Simulation summary

trigonal Sn2CuAu (space group No. 164) was studied in PET-OMat-S (machine-learned potential), where its average volume per atom equals 21.6 Å3/atom.
MgSnN2 (space group R3m) was studied in PET-OMAD-S (machine-learned potential), where its average volume per atom equals 14.1 Å3/atom.
FePtNi (space group P3m1) (-2% biaxial strain in the (0001) plane) was studied in GGA-PBEsol, where its average volume per atom equals 12.2 Å3/atom.
trigonal Zn3Mg3S5Se (space group No. 156) (uniaxial strain ε = -2.25% along [11-20]) was studied in GGA-PBE, where its average volume per atom equals 22.0 Å3/atom.
Within EAM (force field), W3Mo2 (space group I4/mmm) is found to have an average volume per atom of 15.8 Å3/atom.
Within PET-OMat-S (machine-learned potential), hexagonal EuGe2 (space group No. 191) ((0001) plane strained biaxially by +3%) is found to have an average volume per atom of 25.4 Å3/atom.
Within GGA-PBEsol, orthorhombic TaTi2HfSi4 (space group No. 47) (4 GPa) is found to have an average volume per atom of 14.8 Å3/atom.
Within PET-OMat-S (machine-learned potential), tetragonal SnZrBa2O6 (space group No. 123) (P4/mmm-ordered, unlike-pair fraction 67%) is found to have an average volume per atom of 14.9 Å3/atom.
orthorhombic NbSi2 (space group No. 63) was studied in r²SCAN, where its average volume per atom equals 15.0 Å3/atom. When NbSi2 (P6222) is measured, the volume is 14.60 Å³/atom (diffraction).
hexagonal Ta2CN (space group No. 187) (uniaxial strain ε = +2.4% along [0001]) was studied in GGA-PBE, where its average volume per atom equals 11.4 Å3/atom.
orthorhombic ordered Si0.5Ge0.5 (space group No. 51) was studied in PET-MAD-S 1.6 (machine-learned potential), where its average volume per atom equals 21.4 Å3/atom.
Within GGA-PBEsol, hexagonal Al2CO (space group No. 187) (3 GPa) is found to have an average volume per atom of 10.3 Å3/atom.